- monoclinic hafnium oxide: r2SCAN+rVV10 computed bandgap energy 4.59 eV; vs expt.: band gap 5.54 eV (monoclinic, single crystal, optical measurement quoted from earlier work)
- Cs5PdP2 (Cmcm): DFT (r2SCAN) ΔHf -0.36 eV per atom
- RbMnF₄ (rubidium manganese fluoride) (P4/mmm): r2SCAN+U maximum local magnetic moment 3.26 μB, spontaneous magnetization 0.00 T, energy change from FM to the most stable non-FM ordering -7 meV per magnetic atom; vs expt.: RbMnF4 (P21/c): ordered moment 2.97 μB (for Mn, 1.5 K, neutron powder diffraction)
- KLa₂Cl₅ (potassium lanthanum chloride) (I4/mcm): DFT (r2SCAN) magnetization M 0.00 μB/atom
- PaUO₄Cl₂ (Cm): r2SCAN+rVV10 ΔHf -3.25 eV per atom
- Na₂CuFe₃O₈ (sodium copper iron oxide) (P2): DFT (r2SCAN) volume per atom 11.8 Å^3/atom
- LiAlF₄ (lithium tetrafluoroaluminate) (P2/c): DFT (r2SCAN) magnetization M 0.00 μB/atom
- TiMnSnSb (titanium manganese tin antimonide) (P3m1): r2SCAN+rVV10 volume per atom 21.3 Å^3/atom
- Mg2NiH4 (C2/c): DFT (r2SCAN) volume per atom 9.5 Å^3/atom; vs expt.: Mg2NiH4 (C2/m): volume 9.81 Å³/atom (diffraction)
- SrTiN₂ (strontium titanium nitride) (I4̄2d): r2SCANh ΔHf -1.51 eV per atom
- Li₂ZrWO₆ (lithium zirconium tungsten oxide) (R3): hybrid DFT (HSE06) computed lowest direct bandgap 4.80 eV
- ReSi (rhenium monosilicide) (Pm3̄m): DFT (r2SCAN) volume per atom 13.0 Å^3/atom; vs expt.: ReSi (P213): volume 13.61 Å³/atom (diffraction)
- CoTcCl₆ (cobalt technetium chloride) (C2/c): r2SCAN+U maximum local magnetic moment 2.65 μB, spontaneous magnetization 0.00 T, energy change from FM to the most stable non-FM ordering -17 meV per magnetic atom
- SrPbTi₂O₆ (strontium lead titanium oxide) (R3m): DFT (r2SCAN) magnetization M 0.00 μB/atom
- Fe₂Co₃NiSi₂ (iron cobalt nickel silicide) (P4̄m2): DFT (r2SCAN) magnetization M 1.36 μB/atom
- Mg2TeSe (P-6m2): hybrid DFT (HSE06) computed bandgap energy 1.89 eV
- LiCuS (lithium copper sulfide) (F4̄3m): HSEsol ΔHf -0.90 eV per atom
- NaAg(OH)₂ (C2/m): hybrid DFT (HSE06) formation energy with respect to competing phases 7 meV atom⁻¹
- Li-Mg-Pb compound Li₂MgPb (F4̄3m): DFT (r2SCAN) ρ 5.05 g/cc, density of states at the Fermi level 0.079 per eV per atom
- Cs₂RbAu(N₃)₂ (C2/m): r2SCAN+rVV10 computed bandgap energy 1.53 eV
- PH₃S (P2₁/c): r2SCAN+D4 magnetization M 0.00 μB/atom
- MnSb2 (I4/mcm): DFT-PBE maximum local magnetic moment 3.14 μB, spontaneous magnetization 0.00 T, magnitude of the spin polarization at the Fermi level 0.0 %, energy change from FM to the most stable non-FM ordering -15 meV per magnetic atom; vs expt.: MnSb2 (Pnnm): ordered moment 2.7 μB (for Mn, 4 K, powder neutron diffraction)
- ScOF (scandium oxyfluoride) (I4₁md): hybrid DFT (HSE06) computed lowest direct bandgap 6.57 eV
- TlDyTe₄ (thallium dysprosium telluride) (P4/nbm): DFT (r2SCAN) (remark: 4f moments left out) magnetization M 0.00 μB/atom
- RbK₂As₇ (rubidium potassium arsenide) (P1̄): r2SCAN+rVV10 magnetization M 0.00 μB/atom
- Tl₂HfCl₆ (thallium hafnium chloride) (Fm3̄m): HSEsol computed bandgap energy 4.99 eV
- Li-Cd-Pb compound Li₂CdPb (R3m): DFT (r2SCAN) ΔHf -0.26 eV per atom
- Cd4Br3Cl5 (Pm): HSEsol magnetization M 0.00 μB/atom
- Ca₂Y₂S₅ (calcium yttrium sulfide) (Amm2): hybrid DFT (HSE06) computed bandgap energy 1.39 eV
- GdCrTeO₆ (P3̄1c): r2SCAN+U magnetization M 0.00 μB/atom
- NiFeF6 (C2/m): r2SCAN+U volume per atom 12.8 Å^3/atom
- MnFeO₃ (manganese iron oxide) (C2/c): r2SCAN+U ρ 4.76 g/cc, formation energy with respect to competing phases 98 meV atom⁻¹; vs expt.: MnFeO3 (bixbyite, Ia-3): density 5.032 g/cm³ (X-ray)